Simulation summary

Within HSE06@PBE, wurtzite indium monophosphide(11-20) (P6₃mc, no. 186) (4.2 Å film) is found to have a calculated min. direct gap of 2.703 eV. Measurements on InP (P63mc) find a band gap of 1.42 eV (nanostructure, 300 K, photoluminescence).
Within MACE-MPA-0 (machine-learned potential), the (100) surface of FeNiB2 (Pmn21) (6.1 Å film) is found to have a surface energy σ of 2.5 J m⁻².
A Bi dopant on an Ir site (site 2 of 2) in Ir3 O8 Rh1 (Cmmm, no. 65) (1 in 6) was studied in PBE, where its electronic density of states near the Fermi level (within about 0.4 eV) equals 0.499 states/eV per atom.
Within PBE, S substituting for P (next to 3 B and 1 Ga) in GaBP2 (R3m) (under +1.6% of biaxial strain in the (0001) plane ({111} on the underlying cubic axes), 1 in 14) is found to have a calculated highest occupied to lowest unoccupied eigenvalue gap of 0.000 eV.
Within PBE+D3(BJ), a Bi dopant on a Se site (next to 3 W) in Mo1 S2 Se2 W1 (P3m1, no. 156) (1 in 8) is found to have a substitutional energy of 2.4 eV.
Al2 Ga2 Ge1 O8(0 0 1) (C2/m, no. 12) (22.9 Å film) was studied in HSE06@PBE, where its calculated band gap equals 3.4 eV.
O6 Sn1 Sr2 Zr1 (I4/m, no. 87) was studied in r²SCAN, where its unit cell dimension a equals 5.742 Å and its c equals 8.277 Å.
The (0001) surface of Co3Ir (P63/mmc) (6.2 Å film) was studied in PBE, where its total magnetic moment per atom equals 1.4 μB per atom.
A sheet of AgBiAsCl (R3m) (4 layers) was studied in LDA, where its cleavage energy E_cl equals 0.8 J m⁻².
Within r²SCAN, C1 N2 Ti2 Zr1(1 1 0) (I4mm, no. 107) (4.4 Å film) is found to have an electronic density of states near the Fermi level (within about 0.2 eV) of 0.464 states/eV per atom.
Within PBEsol, Co1 Cu1 Ni1(1 0 0) (I4mm, no. 107) (4.9 Å film) is found to have an electronic density of states near the Fermi level (within about 0.2 eV) of 1.303 states/eV per atom, a spin polarisation of the electronic states near the Fermi level of -69.95 % and a largest on-site spin moment of 1.852 μ_B.
Within PBEsol, the neutral Te self-interstitial in Re1 S1 Te1 (I-4m2, no. 119) (24-atom cell, from the pure elements) is found to have an energy of formation of 4.7 eV.
Within PET-OMat-S+D3(BJ) (machine-learned potential), Bi4 Sb2 Te9 (C2/m, no. 12) is found to have an average volume per atom of 33 Å³ per atom.
Within LDA, Co1 Fe2 Ni1(1 1 0) (P4/mmm, no. 123) (8.1 Å film) is found to have a total magnetic moment per atom of 1.9 μB per atom.
Mo3 Re1 (P4/mmm, no. 123) was studied in SevenNet-l3i5 (machine-learned potential), where its C44 equals 95.30 GPa and its ν_H equals 0.380.
Within PBEsol, a Bi dopant on a Te site in manganese ditelluride (MnTe₂) (Pa-3, no. 205) (1 in 16) (remark: not the ground state) is found to have an electronic density of states near the Fermi level (within about 0.4 eV) of 0.811 states/eV per atom, a spin polarisation of the electronic states near the Fermi level of -34.07 %, a total spin moment per cell of 24.16 μ_B and a largest on-site spin moment of 3.284 μ_B.